Formula, Symmetry, System, Theory, Cell volume per atom [Å3/atom], experimental value
TeSeO4, #46, -4.5% (100) biaxial strain, DFT (PBEsol), 14.1, unstrained TeSeO4 (P1): volume 15.14 Å³/atom (diffraction)
Mg2Pt2ZnIn, P-4m2, at 8 GPa, r2SCAN+D3(BJ)-ATM, 18.2, -
HgBi2O4, C2/m, -, r2SCAN meta-GGA, 18.7, -
V5S8 (pentavanadium octasulfide), #12, +0.5% (100) biaxial strain, r2SCAN meta-GGA, 17.6, -